Task: estimate the r2SCAN result for V6AuAl (Pm-3).
Answer: V 3d PDOS per atom integrated over occupied states 4.0, occupied V 3d band centre relative to EF -1.50 eV, Au 5d PDOS per atom integrated over occupied states 9.4, occupied Au 5d band centre relative to EF -6.02 eV, Al 3p PDOS per atom integrated over occupied states 2.7 and occupied Al 3p band centre relative to EF -2.78 eV

Task: estimate the r2SCAN+rVV10 result for Fr(NH3)2NH2 (No. 20).
Answer: volume per atom 10.9 Å3/atom

Task: estimate the r2SCAN result for YNiAuIn (No. 216).
Answer: mean net atomic charge of Y from Bader analysis 1.69 e, mean net atomic charge of Ni from Bader analysis -0.65 e, mean net atomic charge of Au from Bader analysis -1.26 e and mean net atomic charge of In from Bader analysis 0.22 e

Q: What does r2SCAN give for NbMo3Ga2C2 (No. 156)?
A: The stiffness matrix element C11 is 306 GPa, the stiffness matrix element C12 is 98.1 GPa, the stiffness matrix element C13 is 173 GPa, the stiffness matrix element C33 is 293 GPa, the stiffness matrix element C44 is 143 GPa and the stiffness matrix element C14 is -3.4 GPa.

Q: What does r2SCAN+rVV10 give for Cs3OCl (Pnma)?
A: The volume per atom is 33.2 Å3/atom.
Measurements on Cs3OCl (Pnma) find a volume of 34.30 Å³/atom (diffraction).

Task: estimate the r2SCAN result for La3Ni4Cu2 (No. 12).
Answer: mean net atomic charge of La from Bader analysis 1.23 e, mean net atomic charge of Ni from Bader analysis -0.68 e and mean net atomic charge of Cu from Bader analysis -0.48 e

Task: estimate the r2SCAN result for ε-Ag3Sn (No. 59).
Answer: E_f 0.02 eV per atom
Experimentally, it has a formation enthalpy of -18.76 kJ/mol (298.15 K, solid-state EMF at 327-427 K).

Q: What does HSE06 give for LaZnFeTiO6 (Pc)?
A: The calculated smallest direct gap is 3.82 eV.

Task: estimate the r2SCAN+rVV10 shifted to the HSE06 gap result for CdF2·H2O (Cmc21).
Answer: refractive index n (λ → ∞) 1.61, ion-clamped dielectric constant 2.60, RI at 589 nm 1.62, long-wavelength refractive-index anisotropy 0.027, Δn(589 nm) 0.030 and νd 67

Q: What does r2SCAN give for Fe4Ni7Ir (No. 2)?
A: The net magnetic moment μ is 1.45 μB/atom.

Q: What does r2SCAN give for Ta13Mo3 (No. 38)?
A: The E_f is -0.06 eV per atom.

Task: estimate the r2SCAN result for Sr2Ag5Ga4 (Fmmm).
Answer: unscreened Drude ħω_p 4.06 eV, lowest bare plasma energy over all polarisations 3.73 eV, lowest volume plasmon energy Ep 9.82 eV, LSPR quality factor −ε′/ε″ (λ = 633 nm) 0.73, solar absorptance of an opaque sample 33 % and luminous transmittance of a 10 nm thick film 29 %

Q: What does r2SCAN give for BaPtIn3 (P4/nmm)?
A: The plasma energy is 4.09 eV, the rms Fermi velocity ⟨v_F²⟩^(1/2) is 5.84 ×10⁵ m/s, the product of resistivity and mean free path is 19.1 ×10⁻¹⁶ Ω m², the ħω_p,min is 2.83 eV, the maximum Drude plasma frequency is 4.58 eV and the ρλ product along the best axis is 15.1 ×10⁻¹⁶ Ω m².

Q: What does r2SCAN+rVV10 shifted to the HSE06 gap give for alpha-ZrI2 (No. 11)?
A: The calculated offset of the absorption onset above the band gap is 0.20 eV, the threshold energy for direct absorption of 10 per micrometer is 0.98 eV, the direct optical absorption coefficient α at λ = 589 nm is 14 per μm and the ideal solar cell efficiency η (thickness L = 0.5 μm, direct absorption) is 19.0 %.

Q: What does r2SCAN give for ZrTi2PtN (No. 123)?
A: The Zr 4d PDOS per atom integrated over occupied states is 2.9, the occupied Zr 4d band centre relative to EF is -2.80 eV, the Ti 3d PDOS per atom integrated over occupied states is 2.7, the occupied Ti 3d band centre relative to EF is -2.13 eV, the Pt 5d PDOS per atom integrated over occupied states is 8.9 and the occupied Pt 5d band centre relative to EF is -3.62 eV.

Task: estimate the r2SCAN+rVV10 result for Hf2VTe4 (No. 12).
Answer: first-neighbor distance r(V–Te) 2.77 Å and first-neighbor distance r(Hf–Te) 2.83 Å